Computed values

Q: What does PET-OMAD-S (machine-learned potential) give for tetragonal Mg2BeZn2Te5 (I-4m2) (uniaxially strained by -1.6% along [110])?
A: The V/N is 28.6 Å³ per atom.

Task: estimate the r2SCAN+D3(BJ) result for 1T-MoS2 (P-3m1).
Answer: V/N 17.6 Å³ per atom
As measured, MoS2 (R3m) has a volume of 17.73 Å³/atom (diffraction).

Q: What does PBEsol give for TiCo2CuAlGa (Amm2)?
A: The V/N is 12.2 Å³ per atom.

Task: estimate the MS-B86bl result for rhombohedral bismuth(III) telluride (R-3m) (at 3 GPa).
Answer: V/N 31.0 Å³ per atom
In experiments on Bi2Te3 (R-3m) at ambient pressure, the volume is 33.95 Å³/atom (diffraction).